[DFT (r2SCAN)] tetragonal Cr2AlB2 [P4/mbm]: maximum spin moment within an atomic sphere = 0.48 μB, avg. spin splitting (VBM − 1 eV to VBM) = 0.056 eV, avg. spin splitting (CBM to CBM + 1 eV) = 0.051 eV, maximum current spin polarization = 6 %, stabilization energy of the best altermagnetic state over the best competing magnetic state = 4.0 meV per magnetic atom
[DFT (r2SCAN)] trigonal CaPdIrO6 [P-31c]: maximum spin moment within an atomic sphere = 1.05 μB
[DFT (r2SCAN)] tetragonal La4Y15Sc [P4/mmm]: maximum spin moment within an atomic sphere = 0.74 μB
[r²SCAN+rVV10] AgF2 [Pbcn]: maximum spin moment within an atomic sphere = 0.47 μB, avg. spin splitting (VBM − 1 eV to VBM) = 0.009 eV, avg. spin splitting (CBM to CBM + 1 eV) = 0.010 eV, stabilization energy of the best altermagnetic state over the best competing magnetic state = 0.1 meV per magnetic atom; vs experimental value: AgF2 (orthorhombic, Pbca): ordered moment 0.66 μB (for Ag, 4.2 K)
[r²SCAN+rVV10] monoclinic Tl3RuCl7 [Cm]: maximum spin moment within an atomic sphere = 1.19 μB
[r²SCAN+rVV10] KGd2CuSe4 [Cmcm]: maximum spin moment within an atomic sphere = 6.98 μB, stabilization energy of the best altermagnetic state over the best competing magnetic state = -3.4 meV per magnetic atom
[r²SCAN+U] KCr3O8 [C2/m]: maximum spin moment within an atomic sphere = 2.30 μB
[DFT (r2SCAN)] hexagonal GdAgGe [P-62m]: maximum spin moment within an atomic sphere = 7.10 μB
[r²SCAN+rVV10] monoclinic NaRuOBr4 [C2/m]: maximum spin moment within an atomic sphere = 0.28 μB
[DFT (r2SCAN)] monoclinic K2NiCr2Se6 [C2/m]: maximum spin moment within an atomic sphere = 2.87 μB
[r²SCAN+rVV10] monoclinic MnTi2S6 [C2/m]: maximum spin moment within an atomic sphere = 2.94 μB
[r²SCAN+rVV10] AuZrF6 [P-1]: maximum spin moment within an atomic sphere = 0.62 μB
[DFT (r2SCAN)] tetragonal BaGd2Sc2O7 [P42/mnm]: maximum spin moment within an atomic sphere = 6.82 μB, avg. spin splitting (VBM − 1 eV to VBM) = 0.007 eV, avg. spin splitting (CBM to CBM + 1 eV) = 0.002 eV, stabilization energy of the best altermagnetic state over the best competing magnetic state = 0.0 meV per magnetic atom
[DFT (r2SCAN)] orthorhombic TaMnB2 [Pnma]: maximum spin moment within an atomic sphere = 1.60 μB, avg. spin splitting (VBM − 1 eV to VBM) = 0.072 eV, avg. spin splitting (CBM to CBM + 1 eV) = 0.073 eV, maximum current spin polarization = 25 %, stabilization energy of the best altermagnetic state over the best competing magnetic state = 7.0 meV per magnetic atom
[DFT (r2SCAN)] tetragonal Ba2Ag2NiO2Se2 [I4/mmm]: maximum spin moment within an atomic sphere = 1.54 μB
[r²SCAN+U] CuHgH2F6 [P21/c]: maximum spin moment within an atomic sphere = 0.80 μB, avg. spin splitting (VBM − 1 eV to VBM) = 0.032 eV, avg. spin splitting (CBM to CBM + 1 eV) = 0.015 eV, stabilization energy of the best altermagnetic state over the best competing magnetic state = 0.1 meV per magnetic atom
[DFT (r2SCAN)] monoclinic Sc8ZnGa2 [C2/m]: maximum spin moment within an atomic sphere = 0.25 μB
[DFT (r2SCAN)] cubic Zr4Fe7Si6 [Im-3m]: maximum spin moment within an atomic sphere = 2.44 μB
[DFT (r2SCAN)] tetragonal MnAu6Sn [P4/mmm]: maximum spin moment within an atomic sphere = 4.37 μB
[DFT (r2SCAN)] tetragonal YMn2Pd9 [P4/mmm]: maximum spin moment within an atomic sphere = 4.19 μB
[DFT (r2SCAN)] TiCuIn [Cmcm]: maximum spin moment within an atomic sphere = 0.53 μB
[DFT (r2SCAN)] tetragonal V2NiAl [P4/mmm]: maximum spin moment within an atomic sphere = 1.02 μB, stabilization energy of the best altermagnetic state over the best competing magnetic state = -2.7 meV per magnetic atom
[r²SCAN+U] 9R-BaMnO3: maximum spin moment within an atomic sphere = 2.57 μB; vs experimental value: BaMnO3 (P63/mmc): ordered moment 1.31 μB (for Mn, 1.7 K, neutron powder diffraction)
[r²SCAN+rVV10] orthorhombic MnSn2S3 [Pnma]: maximum spin moment within an atomic sphere = 4.07 μB, stabilization energy of the best altermagnetic state over the best competing magnetic state = -61 meV per magnetic atom
[DFT (r2SCAN)] orthorhombic V12PdPt3 [Pmmm]: maximum spin moment within an atomic sphere = 0.99 μB
[DFT (r2SCAN)] orthorhombic WMnP [Pnma]: maximum spin moment within an atomic sphere = 2.10 μB, avg. spin splitting (VBM − 1 eV to VBM) = 0.090 eV, avg. spin splitting (CBM to CBM + 1 eV) = 0.064 eV, maximum current spin polarization = 8 %, stabilization energy of the best altermagnetic state over the best competing magnetic state = 46 meV per magnetic atom
[r²SCAN+U] AgCo(SO4)2 [P-1]: maximum spin moment within an atomic sphere = 3.06 μB
[r²SCAN+rVV10] monoclinic Cs2NpO2S2 [C2/m]: maximum spin moment within an atomic sphere = 0.93 μB
[DFT (r2SCAN)] orthorhombic FeCo5Ga6 [Immm]: maximum spin moment within an atomic sphere = 1.65 μB
[DFT (r2SCAN)] orthorhombic V2FeRh5 [Pbam]: maximum spin moment within an atomic sphere = 2.95 μB, stabilization energy of the best altermagnetic state over the best competing magnetic state = -5.9 meV per magnetic atom
[r²SCAN+U] trigonal MgCoF6 [P-31c]: maximum spin moment within an atomic sphere = 0.88 μB, stabilization energy of the best altermagnetic state over the best competing magnetic state = -0.4 meV per magnetic atom
[DFT (r2SCAN)] orthorhombic V3Pd13 [Amm2]: maximum spin moment within an atomic sphere = 1.62 μB